First-principles data

TM predicts that CuS [P63/mmc] has a density of states within about 0.2 eV of the Fermi level of 0.724 states/eV per atom and a mean Fermi velocity of 4.518 10⁵ m/s.
PBEsol+DMFT gives TiCo$_{6}$Pt$_{5}$ [Cmmm] a largest lasting moment of a d shell in the paramagnet of 1.079 μB, a largest instantaneous moment of a d shell of 1.718 μB and a mass enhancement of the quasiparticles of 2.505.
r2SCAN gives Hf$_{6}$PtAl$_{2}$ [P$\bar{6}$2m] a volume of 20.0 Å³ per atom.
As measured, Cu2O (Pn-3m) has a volume of 12.96 Å³/atom (diffraction). PBEsol gives Cu2O [Imma] a volume of 12.5 Å³ per atom.
rMGGAC gives PtNi$_{4}$Al$_{5}$ [P4/m] a calculated band gap of 0.00 eV.
PET-OMat-S (machine-learned potential) predicts that La2Au3Al4Ge [P-4m2] (-2% uniaxial strain along [100]) has a volume of 20.8 Å³ per atom.
PBEsol gives Al$_{2}$SnS$_{4}$ [Cmcm] a calculated band gap of 0.00 eV.
SevenNet-0 (machine-learned potential) predicts that Mn$_{4}$CrSi$_{3}$ [I4/mcm] has a volume of 11.8 Å³ per atom.
PBEsol predicts that MgHg$_{2}$STe$_{2}$ [Cm] (at p = 1.5 GPa) has a volume of 29.6 Å³ per atom.
rev-vdW-DF2 gives Hf3ZrSe3Te5 [P3m1] (at 2 GPa) a density of states within about 0.4 eV of the Fermi level of 0.287 states/eV per atom.
In experiments on K2PtF6 (P-3m1), the volume is 14.81 Å³/atom (diffraction). SCAN gives K2PtF6 [P-3m1] a volume of 14.3 Å³ per atom.
MACE-MPA-0 (machine-learned potential) predicts that Pb$_{5}$SnS$_{5}$Se [P3m1] has a volume of 27.4 Å³ per atom.
HSE06 predicts that ScTi3Bi2P2 [P3m1] (P3m1 order with 26% unlike pairs) (remark: doubtful: a label or description may not fit the structure that was computed) has a density of states within about 0.4 eV of the Fermi level of 0.463 states/eV per atom.
MVS predicts that RhLiZnGa [Pm] (uniaxial strain ε = +2.25% along [001]) has a density of states within about 0.2 eV of the Fermi level of 0.266 states/eV per atom.
BLYP predicts that Ti$_{3}$Pb [Pm$\bar{3}$m] has a volume of 19.6 Å³ per atom.
M06-SX predicts that Pb$_{3}$CdSSe$_{3}$ [Imm2] has a calculated band gap of 1.50 eV.
rVV10 gives Hf$_{4}$VSSe$_{9}$ [P3m1] a density of states within about 0.4 eV of the Fermi level of 0.281 states/eV per atom, a spin polarisation near the Fermi level of 61.08 % and a largest spin moment on one atom of 1.347 μB.
mBEEF predicts that PbGe$_{4}$S$_{2}$Te$_{3}$ [Cm] (remark: doubtful: it includes the strain energy of another functional's geometry) has a formation energy of -0.10 eV per atom.
LDA predicts that ordered GaSb$_{0.5}$P$_{0.5}$ [Pmc2$_{1}$] (remark: doubtful: the gap is so narrow that the bands may be crossed or inverted) has a calculated smallest direct gap of 0.066 eV.
DD-r2SCANH predicts that Cs$_{2}$UO$_{4}$ [Cmmm] has a calculated smallest direct gap of 6.016 eV.
PBEsol gives L12 HfPt3 [Pm-3m] a Poisson's ratio (Hill average) of 0.292, a longitudinal speed of sound in a polycrystal of 4.631 km/s, a transverse speed of sound in a polycrystal of 2.511 km/s and an elastic Debye temperature of 332.8 K.
r2SCAN predicts that InGa$_{3}$AsBi$_{3}$ [Amm2] has a formation energy of -0.10 eV per atom.
r2SCAN gives Ti$_{4}$GeN$_{2}$ [Cmcm] (uniaxial strain ε = +1.5% along [100]) a density of states within about 0.4 eV of the Fermi level of 0.466 states/eV per atom, an energy relative to the unstrained cell of 1.991 meV/atom and a uniaxial stress, positive in tension of 3.462 GPa.
AM05 gives Pt$_{3}$Co$_{2}$ [Cmmm] a calculated band gap of 0.00 eV.
PBEsol predicts that Mn2CoSn3 [Cmmm] has a density of states within about 0.2 eV of the Fermi level of 0.718 states/eV per atom, a spin polarisation near the Fermi level of -52.36 %, a largest spin moment on one atom of 2.200 μB, a magnetocrystalline anisotropy (positive for an easy axis) of 0.070 meV/atom, a magnetocrystalline anisotropy per volume (positive for an easy axis) of 0.638 MJ/m³ and an orbital moment of the most magnetic element of 0.044 μB.
r2SCAN gives Ga3BN2P2 [P3m1] (on the lattice of Al3BN2P2) a density of states within about 0.2 eV of the Fermi level of 0.044 states/eV per atom.
r2SCAN predicts that Pb$_{3}$SnS$_{4}$ [Cmmm] has a volume of 26.2 Å³ per atom.
HSE06 gives Ca$_{2}$LaPt$_{2}$PdSn$_{3}$ [Amm2] a calculated band gap of 0.00 eV.
HSE06 predicts that brownmillerite Sr2In2O5 [Ima2] (-1.6% biaxial strain in the (100) plane) has a calculated smallest direct gap of 2.236 eV.
r2SCAN gives BaTaO$_{3}$ [Pm$\bar{3}$m] a volume of 13.7 Å³ per atom.
BEEF-vdW gives InGaS$_{3}$ [R3m] a hole mass (harmonic mean over directions) of 0.778 m_e.
AM05 gives Rh$_{4}$IrPtAl$_{6}$ [P4/mmm] (remark: doubtful: it includes the strain energy of another functional's geometry) a formation energy of -1.02 eV per atom.